crystal	symmetry	system	expt.	method	remark	result
GaAlO3	R3m	-1.6% biaxial strain in the (11-20) plane	-	WC	-	CBM effective mass 0.29 mₑ
wurtzite InP	P63mc	+4.5% shear strain between [11-20] and [1-100]	InP (F-43m): highest zone-centre phonon = 304 cm⁻¹ (at room temperature, by Raman scattering, on a single crystal)	PBE	without LO-TO splitting	maximum zone-center phonon frequency (no LO-TO splitting) 314 1/cm
WMoTe4	-	ultrathin sheet	-	HSE06@PBE	-	calculated E_g 1.53 eV
chalcopyrite CuGaSe2	-	under biaxial strain of +1.6% in the (001) plane	-	SevenNet-0 (machine-learned potential)	-	strain energy 1.938 meV atom⁻¹; mean in-plane stress σ_∥ (positive = tensile) 0.856 GPa